{"formula": "NiTi2", "sg": "I4/mcm, tetragonal", "xc": "SCAN", "density of states within about 0.2 eV of the Fermi level [states/eV per atom]": 1.416}
{"formula": "C5Nb2Si2Zr", "sg": "P3m1, trigonal", "xc": "DFT-PBEsol", "formation energy [eV/atom]": 0.08}
{"formula": "SnTi6Zn", "sg": "P4/mmm, tetragonal", "case": "biaxially strained by -1.5% in the (001) plane", "xc": "DFT-PBEsol", "energy relative to the unstrained cell [meV/atom]": 4.197, "mean in-plane stress, positive in tension [GPa]": -2.566}
{"formula": "Mo4GaC2P", "sg": "P-6m2", "xc": "DFT (r2SCAN)", "volume [Å³/atom]": 13.1}
{"formula": "copper(II) fluoride", "sg": "Pa-3, cubic", "xc": "DFT-PBEsol", "volume [Å³/atom]": 10.2, "experiment": "CuF2 (P21/c): volume 11.57 Å³/atom (diffraction)"}
{"formula": "C6H6IP", "sg": "P21/m, monoclinic", "case": "-1.6% axial strain in the [010] direction", "xc": "HSE06+D3", "volume [Å³/atom]": 13.8}
{"formula": "Hf2VS2Se4", "sg": "Cm", "case": "+2% biaxial strain in the (001) plane", "xc": "r2SCAN+D3(BJ)", "lattice constant a [Å]": 19.07, "lattice constant b [Å]": 3.681, "lattice constant c [Å]": 5.957, "density [g/cm³]": 6.260, "mean distance to the nearest neighbour [Å]": 2.533, "shortest distance from Se to its first shell of neighbours [Å]": 2.489}
{"formula": "Ga2InSe4", "sg": "P-42m, tetragonal", "xc": "PET-OMat-S (machine-learned potential)", "formation energy [eV/atom]": -0.49}